{"compound": "Rh3Ni2", "space_group": "C2/m", "method": "PET-OMat-S (machine-learned potential)", "remark": "without LO-TO splitting", "highest phonon wavenumber at q = 0 (without LO–TO splitting) [cm-1]": 232}
{"compound": "HgZn4Te5", "space_group": "P3m1", "method": "MACE-MPA-0 (machine-learned potential)", "remark": "without LO-TO splitting", "highest phonon wavenumber at q = 0 (without LO–TO splitting) [cm-1]": 180}
{"compound": "Li4OCl2", "space_group": "I4/mmm", "method": "DFT (PBEsol)", "remark": "without LO-TO splitting", "highest phonon wavenumber at q = 0 (without LO–TO splitting) [cm-1]": 618}
{"compound": "D022 WNi3", "method": "r2SCAN meta-GGA", "remark": "without LO-TO splitting", "highest phonon wavenumber at q = 0 (without LO–TO splitting) [cm-1]": 269}
{"compound": "TaRh7", "space_group": "Fm-3m", "method": "PET-MAD-S 1.6 (machine-learned potential)", "remark": "without LO-TO splitting", "highest phonon wavenumber at q = 0 (without LO–TO splitting) [cm-1]": 244}
{"compound": "SrLaAg2Si2", "space_group": "P-3m1", "system": "on the lattice of SrLaAg2Ge2", "method": "DFT (PBEsol)", "remark": "doubtful: it relaxed to a cell whose proportions differ from the given one's by over 8%; without LO-TO splitting", "highest phonon wavenumber at q = 0 (without LO–TO splitting) [cm-1]": 241}
{"compound": "NiAs-type MgSe", "space_group": "P63/mmc", "method": "r2SCAN meta-GGA", "remark": "without LO-TO splitting", "highest phonon wavenumber at q = 0 (without LO–TO splitting) [cm-1]": 375}
{"compound": "In5As4Sb", "space_group": "I-4m2", "system": "+2.4% uniaxial strain along [001], other dimensions held", "method": "GFN1-xTB (tight binding)", "remark": "without LO-TO splitting", "highest phonon wavenumber at q = 0 (without LO–TO splitting) [cm-1]": 226}
{"compound": "TiAuIn2", "space_group": "P4/mmm", "system": "-2.4% uniaxial strain along [001]", "method": "DFT (PBEsol)", "remark": "without LO-TO splitting", "highest phonon wavenumber at q = 0 (without LO–TO splitting) [cm-1]": 231}
{"compound": "fluorite-type LuH2", "space_group": "Fm-3m", "method": "HSE06 hybrid DFT", "remark": "without LO-TO splitting", "highest phonon wavenumber at q = 0 (without LO–TO splitting) [cm-1]": 1216, "measured": "highest zone-centre phonon = 1200 cm⁻¹ (powder, Raman spectroscopy)"}
{"compound": "NaLi2SeCl", "space_group": "I4mm", "method": "PET-OMAD-S (machine-learned potential)", "remark": "without LO-TO splitting", "highest phonon wavenumber at q = 0 (without LO–TO splitting) [cm-1]": 410}
{"compound": "Ti3Se2", "space_group": "I4/mmm", "method": "BEEF-vdW", "remark": "without LO-TO splitting", "highest phonon wavenumber at q = 0 (without LO–TO splitting) [cm-1]": 314}
{"compound": "Ra2LaSbO6", "space_group": "R-3", "system": "on the lattice of Ra2LaBiO6", "method": "DFT (PBEsol)", "remark": "without LO-TO splitting", "highest phonon wavenumber at q = 0 (without LO–TO splitting) [cm-1]": 653}
{"compound": "TiAlH6", "space_group": "R-3", "system": "on the lattice of CrAlH6", "method": "PET-OMat-S (machine-learned potential)", "remark": "without LO-TO splitting", "highest phonon wavenumber at q = 0 (without LO–TO splitting) [cm-1]": 1893}
{"compound": "MoIr", "space_group": "P4/mmm", "method": "r2SCAN meta-GGA", "remark": "without LO-TO splitting", "highest phonon wavenumber at q = 0 (without LO–TO splitting) [cm-1]": 164}
{"compound": "Mg2Sc3Ag", "space_group": "P4/mmm", "method": "HSE06 hybrid DFT", "remark": "without LO-TO splitting", "highest phonon wavenumber at q = 0 (without LO–TO splitting) [cm-1]": 263}
{"compound": "zinc-blende CdS", "system": "+4.5% shear strain between [110] and [001]", "method": "r2SCAN meta-GGA", "remark": "without LO-TO splitting", "highest phonon wavenumber at q = 0 (without LO–TO splitting) [cm-1]": 230, "measured": "CdS (F-43m): highest zone-centre phonon = 246 cm⁻¹ (film, 4.1 nm, 100 K, in situ resonant Raman)"}
{"compound": "W2Mo2Al3Pt", "space_group": "Cmm2", "method": "DFT (PBEsol)", "remark": "without LO-TO splitting", "highest phonon wavenumber at q = 0 (without LO–TO splitting) [cm-1]": 379}
{"compound": "SrCa2O3", "space_group": "P-3m1", "system": "at 12 GPa", "method": "DFT (PBEsol)", "remark": "without LO-TO splitting", "highest phonon wavenumber at q = 0 (without LO–TO splitting) [cm-1]": 544}
{"compound": "Hg4STe3", "space_group": "P3m1", "method": "r2SCAN meta-GGA", "remark": "without LO-TO splitting", "highest phonon wavenumber at q = 0 (without LO–TO splitting) [cm-1]": 238}
{"compound": "Cu2CdI4", "space_group": "I-42m", "method": "HSE06 hybrid DFT", "remark": "without LO-TO splitting", "highest phonon wavenumber at q = 0 (without LO–TO splitting) [cm-1]": 141}
{"compound": "Ac2SeSBr2", "space_group": "P-4m2", "system": "+0.5% biaxial strain in the (001) plane", "method": "DFT (PBEsol)", "remark": "without LO-TO splitting", "highest phonon wavenumber at q = 0 (without LO–TO splitting) [cm-1]": 209}
{"compound": "CaCu2Zn2", "space_group": "I4/mmm", "method": "HSE06 hybrid DFT", "remark": "without LO-TO splitting", "highest phonon wavenumber at q = 0 (without LO–TO splitting) [cm-1]": 200}
{"compound": "Mo2RuNi", "space_group": "I4/mmm", "method": "DFT (PBEsol)", "remark": "without LO-TO splitting", "highest phonon wavenumber at q = 0 (without LO–TO splitting) [cm-1]": 244}